Simulation summary

Within MS0, a neutral native phosphorus interstitial (P_{i}) in trigonal Ga2In2PSb3 in #156 (32-atom cell, from the pure elements) (remark: doubtful: it includes the strain energy of another functional's geometry) is found to have a defect formation energy of 2.18 eV. Within MACE-MPA-0 (machine-learned potential), hexagonal NiY6Ge2 in #189 is found to have an E_form of -0.53 eV per atom. Within r2SCAN, an atomically thin sheet of NiFeTe is found to have a work function Φ of 4.17 eV. Within vdW-DF2, orthorhombic BiNbTi6 in #38 is found to have an E_form of 0.05 eV per atom. Within r2SCAN+SOC, tetragonal Ga2Pd7Sc in #139 is found to have a DOS within ~0.2 eV of E_F of 0.170 states/eV per atom. Within vdW-DF2, nickel-site cobalt (Co_{Ni}) (site 1 of 4) in monoclinic Ni4Ti4Ge3Si5 in #6 (1 in 8) is found to have a DOS within ~0.4 eV of E_F of 0.677 states/eV per atom. hexagonal WHfN2 in #174 was studied in LAK (remark: doubtful: it includes the strain energy of another functional's geometry), where its E_form equals -1.06 eV per atom. Within PET-OMAD-S (machine-learned potential), rhombohedral TaSi7C8 in #160 is found to have an E_form of -0.17 eV per atom. The (11-20) surface of WC-type HfS in P-6m2 (8.4 Å film) was studied in WC, where its DOS within ~0.2 eV of E_F equals 0.669 states/eV per atom. Vanadium-site aluminum (Al_{V}) in monoclinic V2MgP2O10 in #12 (1 in 6) was studied in HSE06 (remark: doubtful), where its computed largest energy gap near the Fermi level equals 2.539 eV. Al substituting for In in InNbO4 in P2/c (1 in 4) was studied in r2SCAN, where its substitution energy equals -2.81 eV. HfZrO4 in Pc was studied in PBEsol, where its shortest interatomic contact equals 2.030 Å. orthorhombic GaInSSe in #31 was studied in PBEsol, where its wavenumber of the lowest-lying optical phonon at the Brillouin zone centre (negative if imaginary) equals 44.79 cm-1. Within r2SCAN, rhombohedral ZnGaInO4 in #160 is found to have a computed largest energy gap near the Fermi level of 1.722 eV and a computed occupied-unoccupied gap of 1.722 eV. Experimentally, ZnGaInO4 (R-3m) has a band gap of 3.27 eV (powder, optical gap). A neutral oxygen monovacancy (V_{O}) (site 3 of 4) in orthorhombic Al2TiLa3O9 in #65 (30-atom cell) was studied in HSE06, where its total spin moment per cell equals 2 μ_B and its largest local magnetic moment (spin contribution) equals 0.790 μ_B. a (100)-oriented tetragonal Ga2Y2Mg surface in #127 (14.6 Å film) was studied in r2SCAN+rVV10, where its work function Φ equals 3.30 eV. monoclinic Pt4Co2CuFe2 in #12 was studied in r2SCAN, where its magnetic moment per atom equals 1.23 μB/atom. A (110) film of Ag3CuAl2 (about 9 Å thick (on the ordered crystal's own axes), with Au for the outermost Ag) was studied in HISS, where its computed E_g equals 0.00 eV. Within optB88-vdW, a neutral silver-on-hafnium antisite defect (Ag_{Hf}) in hexagonal ZnAgHf in #189 (27-atom cell) is found to have a DOS within ~0.4 eV of E_F of 0.606 states/eV per atom. CoRh3As4S4 in R3 was studied in HLE17, where its optical absorption threshold at 10 per micron equals 1.405 eV, its reflectance R at λ = 589 nm equals 52.95 %, its index of refraction n for 589 nm light equals 4.830, its absorption index k at 589 nm equals 2.660, its index of refraction n for 193 nm light equals 1.171 and its absorption index k at 193 nm equals 2.007. tetragonal Mg5Se4Te in #119 was studied in PBEsol, where its Debye temperature derived from elastic moduli equals 225.4 K. Within r2SCAN+SOC, monoclinic NbHf5TiC7 in #8 is found to have a DOS within ~0.4 eV of E_F of 0.184 states/eV per atom. Within r2SCAN, a (110)-oriented tetragonal AlZn surface in #123 (11.9 Å film) is found to have a computed E_g of 0.00 eV. a (10-10)-oriented hexagonal InPdHf surface in #189 (19.7 Å film) was studied in r2SCAN+SOC, where its DOS within ~0.2 eV of E_F equals 0.514 states/eV per atom.